formula  symmetry  case  theory  cell volume per atom [Å³/atom]  experimental value
Sc2ZnO4  R3m  -  rigid-ion Morse (force field)  12.4  -
Ti2NbMg  P4/mmm  -  PET-OMat-S (machine-learned potential)  18.8  -
Ga2AlAsSb2  P3m1  -  LAK  28.5  -
ordered Na0.25Li0.75Cl0.5I0.5  C2  -  r2SCAN meta-GGA  28.1  -
HfLu2Au  P4/mmm  -  DFT (PBEsol)  22.5  -
ordered Ga0.4Al0.6P0.4Sb0.6  R3m  -  DFT-LDA  24.6  -
AgY2Sc  P4/mmm  -  DFT (PBEsol)  25.3  -
Hg3SSe2  P3m1  -  PET-OMat-S (machine-learned potential)  29.5  -
BaCaAsF  P4/nmm  -  DFT-LDA  24.9  -
BaCaGeBi  Pmmm  -  r²SCAN+SOC  31.8  -
AgAlS2  P3m1  +1% biaxial strain in the (10-10) plane  PET-OMAD-S (machine-learned potential)  18.1  unstrained AgAlS2 (P3m1): volume = 18.14 Å³/atom (diffraction)
La2CuSi  Amm2  -  r2SCAN meta-GGA  25.5  -
ordered CuAlSe0.5S1.5  C2  -  SOGGA  18.6  -
ordered Al0.5Ga0.5P0.5As0.25Sb0.25  Pmm2  -  r2SCAN meta-GGA  23.0  -
ordered Hf1.5Zr0.5GaC  P3m1  -  DFT (PBEsol)  16.1  -
Ba2TiPbO6  Amm2  -  DFT (PBEsol)  14.4  -